Simulation summary

When BiVSe4 (Cmcm) is calculated with DFT (PBE), the volume is 33.3 Å³ per atom. When AsP$_4$TaO$_{10}$ (Pc, monoclinic) is calculated with DFT (r2SCAN), the volume is 14.4 Å³ per atom. We ran GFN1-xTB (tight binding) on InGa$_5$P$_3$As$_3$ (P3m1, trigonal) and found that its volume is 23.5 Å³ per atom. We ran DFT (PBE) on Sc$_2$InHf$_2$N$_5$ (R$\bar{3}$m, rhombohedral) and found that its volume is 13.1 Å³ per atom. When zinc blende ZnS (+2% biaxial strain in the (111) plane) is calculated with DFT (PBE), the volume is 20.8 Å³ per atom. As measured, unstrained ZnS (F-43m) has a volume of 19.78 Å³/atom (diffraction). When Fe$_2$Ni$_4$GeSi (P4/mmm, tetragonal) (+1% biaxial strain in the (001) plane) is calculated with DFT-LDA, the volume is 10.7 Å³ per atom. We ran r2SCAN+D4 on InAl$_2$AsSb$_2$ (Cm, monoclinic) and found that its volume is 28.5 Å³ per atom. When In$_5$P$_2$Sb$_3$ (I$\bar{4}$m2, tetragonal) is calculated with DFT-LDA, the volume is 30.2 Å³ per atom. When TaSbSe5 (I4mm) is calculated with DFT (PBE), the volume is 47.6 Å³ per atom. We ran DFT (PBEsol) on ZrTiO4 (P-4m2) (at 4 GPa) and found that its volume is 10.1 Å³ per atom. When K2NiF4-type Sr$_2$MnO$_4$ (-2% uniaxial strain along [110]) is calculated with DFT (r2SCAN), the volume is 12.7 Å³ per atom. Measurements on unstrained Sr2MnO4 (I4/mmm) find a volume of 12.80 Å³/atom (diffraction). When WMoS$_3$Te (P3m1, trigonal) (+1% biaxial strain in the (0001) plane) is calculated with DFT-LDA, the volume is 18.8 Å³ per atom. We ran SevenNet-l3i5 (machine-learned potential) on InGa$_2$AlO$_6$ (Cm, monoclinic) (+1.5% biaxial strain in the (010) plane) and found that its volume is 11.8 Å³ per atom. When PtFeRu2O6 (Cmmm) is calculated with PBE+U, the volume is 11.6 Å³ per atom. When CuAu-ordered Ga2PAs (P-4m2) is calculated with DFT (r2SCAN), the volume is 21.5 Å³ per atom. When InGa$_3$Se$_3$S (P3m1, trigonal) (-1% biaxial strain in the (0001) plane) is calculated with PBE+D3(BJ), the volume is 24.5 Å³ per atom. When ZnCdSSe (R3m) is calculated with DFT-LDA, the volume is 22.6 Å³ per atom. When BaFe$_2$ZrO$_6$ (P4/mmm, tetragonal) is calculated with DFT (r2SCAN), the volume is 11.4 Å³ per atom. We ran DFT-LDA on C15 Au$_2$Pb and found that its volume is 20.4 Å³ per atom. In experiments on it, the volume is 20.75 Å³/atom (diffraction). We ran DFT (PBE) on Ti$_2$CN (P$\bar{3}$m1, trigonal) (+0.75% uniaxial strain along [0001]) and found that its volume is 10.0 Å³ per atom. When PtNi$_3$ (Cmmm, orthorhombic) is calculated with PW91, the volume is 12.3 Å³ per atom. We ran PBE+D3(BJ) on Mo$_4$Te$_3$S$_5$ (Cm, monoclinic) (-1.5% biaxial strain in the (100) plane) and found that its volume is 19.4 Å³ per atom. We ran MACE-MPA-0 (machine-learned potential) on Cu$_2$CoSnSe$_4$ (Fmm2, orthorhombic) and found that its volume is 23.0 Å³ per atom. In experiments on Cu2CoSnSe4 (I-42m), the volume is 22.72 Å³/atom (diffraction). When Cs$_2$NaAuCl$_6$ (I4/mmm, tetragonal) is calculated with SevenNet-0 (machine-learned potential), the volume is 33.0 Å³ per atom. We ran DFT (PBE) on YAu$_2$P$_2$ (I4/mmm, tetragonal) and found that its volume is 18.9 Å³ per atom. When In$_3$Ga$_3$S$_2$Se$_4$ (Cm, monoclinic) (-1% uniaxial strain along [100]) is calculated with rev-vdW-DF2, the volume is 26.3 Å³ per atom. When Hg$_7$S$_6$Se (R3m, rhombohedral) is calculated with DFT (PBE), the volume is 27.5 Å³ per atom. We ran DFT (PBEsol) on Y2TiAlO6 (P4/mmm, #123) and found that its volume is 10.7 Å³ per atom. We ran DFT (r2SCAN) on TaNbMo$_2$Co$_8$ (P3m1, trigonal) (+2% uniaxial strain along [1-100]) (remark: doubtful) and found that its volume is 12.7 Å³ per atom. When ScZrGa$_2$ (Pmmm, orthorhombic) is calculated with MACE-MPA-0 (machine-learned potential), the volume is 18.8 Å³ per atom. We ran PET-OMat-S (machine-learned potential) on ZrMoMn$_2$Ru$_4$ (R$\bar{3}$m, rhombohedral) (-0.75% biaxial strain in the (0001) plane) and found that its volume is 14.9 Å³ per atom. We ran MACE-MPA-0 (machine-learned potential) on Fe$_2$AlO$_4$ spinel (Fd$\bar{3}$m, cubic) and found that its volume is 10.7 Å³ per atom.